{"formula": "InGa2Al3P6", "sg": "P3m1", "xc": "WC", "theoretical electronic band gap [eV]": 1.13}
{"formula": "ordered Mg0.75Cd0.25S", "sg": "P-43m, #215", "xc": "HSE", "theoretical electronic band gap [eV]": 3.80}
{"formula": "AgNi2AlTe4", "sg": "I-42m", "case": "on the lattice of AgZn2AlTe4", "xc": "DFT-LDA", "theoretical electronic band gap [eV]": 0.00}
{"formula": "Pb2AlNbO6", "sg": "Fm-3m, #225", "xc": "r²SCAN", "theoretical electronic band gap [eV]": 2.94}
{"formula": "CsScS2", "sg": "P63/mmc, #194", "case": "at a pressure of 1.5 GPa", "xc": "HSE", "theoretical electronic band gap [eV]": 2.64}
{"formula": "InTeO3H", "sg": "P-1", "xc": "MS2", "theoretical electronic band gap [eV]": 2.03}
{"formula": "AgCu5", "sg": "R32, #155", "xc": "HSE", "theoretical electronic band gap [eV]": 0.00}
{"formula": "LaFeC2", "sg": "Cc", "case": "on the lattice of CeFeC2", "xc": "DFT-LDA", "theoretical electronic band gap [eV]": 0.00}
{"formula": "In2B4AsPSb4", "sg": "Cm", "xc": "HSE", "theoretical electronic band gap [eV]": 0.00}
{"formula": "W2Ru3Ni", "sg": "Cm, #8", "case": "(100) biaxial strain, ε = -1.2%", "xc": "HSE", "theoretical electronic band gap [eV]": 0.00}
{"formula": "ZnN2O6", "sg": "Pa-3", "case": "-0.8% uniaxial strain along [110]", "xc": "HSE06@PBE", "theoretical electronic band gap [eV]": 5.52}
{"formula": "SrNS4", "sg": "P-1, #2", "xc": "GGA-PBEsol", "theoretical electronic band gap [eV]": 0.44}
{"formula": "LaTeSe2O", "sg": "P4/nmm, #129", "case": "(001) biaxial strain, ε = +2.25%", "xc": "MVS", "theoretical electronic band gap [eV]": 0.00}
{"formula": "Au2ZnSnS4", "sg": "I-42m, #121", "xc": "HSE", "theoretical electronic band gap [eV]": 0.32}
{"formula": "Au2AsSe", "sg": "R-3m, #166", "xc": "HSE12s", "theoretical electronic band gap [eV]": 0.00}
{"formula": "ZrTiSnS6", "sg": "R3, #146", "case": "(0001) biaxial strain, ε = -1%", "xc": "HSE06+D3", "theoretical electronic band gap [eV]": 1.31}
{"formula": "anatase titanium dioxide", "case": "(001) biaxial strain, ε = -1%", "xc": "PBE0", "theoretical electronic band gap [eV]": 4.56, "lab value": "unstrained TiO2 (anatase, I41/amd): band gap 3.2 eV (bulk)"}
{"formula": "TiAu4", "sg": "I4/m, #87", "case": "(001) biaxial strain, ε = +1%", "xc": "optPBE-vdW", "theoretical electronic band gap [eV]": 0.00}
{"formula": "Tl4MnSnF12", "sg": "R-3m, #166", "xc": "PBEsol+U", "theoretical electronic band gap [eV]": 2.35}
{"formula": "C4H8N2O4", "sg": "C2/m, #12", "case": "at a pressure of 8 GPa", "xc": "GLLB-SC", "theoretical electronic band gap [eV]": 5.10}
{"formula": "In2AsBi", "sg": "I-42d, #122", "xc": "r2SCAN+rVV10", "theoretical electronic band gap [eV]": 0.00}
{"formula": "Hf4ZrTiN4O6", "sg": "Cm", "case": "at 6 GPa", "xc": "HSE", "theoretical electronic band gap [eV]": 3.48}
{"formula": "Mg2GeO4 (magnesium orthogermanate)", "sg": "C2/m, #12", "case": "in the unit cell of Mg2SnO4", "xc": "DFT-LDA", "remark": "doubtful: a control may not isolate what it is meant to, or may not be quite as described", "theoretical electronic band gap [eV]": 2.58, "lab value": "Mg2GeO4 (spinel, Fd-3m): optical gap 5.1 eV (film, spectroscopic ellipsometry)"}
{"formula": "Ta3NbW2Ag2", "sg": "Pmm2", "case": "at 3 GPa", "xc": "HSE", "theoretical electronic band gap [eV]": 0.00}
{"formula": "Ga5AlAs2Sb4", "sg": "C2, #5", "xc": "r²SCAN", "theoretical electronic band gap [eV]": 0.64}
{"formula": "IrSi4O10", "sg": "P4/ncc", "xc": "HSE06+D3", "theoretical electronic band gap [eV]": 2.65}
{"formula": "Mn2Ga5", "sg": "P4/mbm", "case": "+3.6% biaxial strain in the (110) plane", "xc": "PBEsol+DMFT", "theoretical electronic band gap [eV]": 0.00}
{"formula": "Hf2W7", "sg": "P-3m1, #164", "xc": "optPBE-vdW", "theoretical electronic band gap [eV]": 0.00}
{"formula": "Ba2Ir3O8", "sg": "C2/m, #12", "xc": "EV93", "theoretical electronic band gap [eV]": 0.00}
{"formula": "Rb2TeCl4Br2", "sg": "I4/mmm, #139", "case": "+1.6% uniaxial strain parallel to [110]", "xc": "GGA-PBEsol", "theoretical electronic band gap [eV]": 2.02}
{"formula": "TiPt4S3Se7", "sg": "P3m1, #156", "xc": "HSE06+D3(BJ)", "remark": "doubtful", "theoretical electronic band gap [eV]": 0.25}
{"formula": "cubic Sr2NiWO6", "sg": "Fm-3m", "xc": "HSEsol", "theoretical electronic band gap [eV]": 3.73, "lab value": "Sr2NiWO6 (I4/m): band gap 3.17 eV (powder, diffuse reflectance)"}